With DFT (LDA), we obtain for Ag2ZnSiO4 (space group P-3m1) (remark: doubtful: it includes the strain energy of another functional's geometry) an energy of formation of -1.18 eV per atom.

With DFT-PBE, we obtain for B1 AgCl (uniaxial strain ε = +1.6% along [001]) a static permittivity of 16.4. In experiments on unstrained AgCl (Fm-3m), the static permittivity is 11.2 (293 K, at 10 kHz).

With DFT-PBE, we obtain for PtPdGeSi (space group Pmn21) (+2% uniaxial strain along [001], other dimensions held) a mean distance to the nearest neighbour of 2.500 Å, a shortest distance from Si to its first shell of neighbours of 2.447 Å and a longest distance from Si to its first shell of neighbours of 2.636 Å.

Calculations on zinc-blende BeSe with DFT-HSE06 yield a computed band gap of 3.52 eV. In the lab, BeSe (F-43m) shows a band gap of 4.3 eV (adamantine, 300 K).

With DFT-r2SCAN, we obtain for Ag$_7$LiO$_4$ (space group R$\bar{3}$m) a computed smallest direct gap of 0.670 eV.

Calculations on ScSi$_2$TaO$_8$ (space group I$\bar{4}$m2) with SevenNet-l3i5 (machine-learned potential) yield a volume of 10.6 Å³ per atom.

With DFT-HSE06, we obtain for Tl5Sb4Bi (space group Cm) (remark: doubtful: the step to a band edge, which was taken from another method's bands, may not hold here) a computed band gap of 0.00 eV.

Calculations on ZrHfSi$_2$O$_8$ (space group I$\bar{4}$m2) with DFT-PBE yield a density of 5.644 g/cm³, a mean distance to the nearest neighbour of 1.723 Å, a lattice constant a of 6.661 Å, a lattice constant c of 6.019 Å and a mean distance from the Zr site to its 8 nearest neighbours of 2.216 Å.

Calculations on Co$_9$Pt$_2$Mn (space group P$\bar{3}$m1) with SevenNet-l3i5 (machine-learned potential) (remark: without LO-TO splitting) yield a top optical phonon of 275 cm⁻¹.

With DFT-PBEsol, we obtain for TiHf2SiO8 (space group Pm) an energy of formation of -3.21 eV per atom.

With DFT (LDA), we obtain for Pt$_2$CoFeB$_4$ (space group Pm) (-1.6% (100) biaxial strain) a lattice constant a of 3.872 Å, a lattice constant b of 2.971 Å, a lattice constant c of 6.196 Å, a density of 12.77 g/cm³, a mean distance to the nearest neighbour of 1.948 Å and a shortest distance from B to its first shell of neighbours of 1.797 Å.

Calculations on SiO2 (space group P6322) (at 2 GPa) with BLYP yield a volume of 15.8 Å³ per atom. When SiO2 (P3221) at ambient pressure is measured, the volume is 12.55 Å³/atom (diffraction).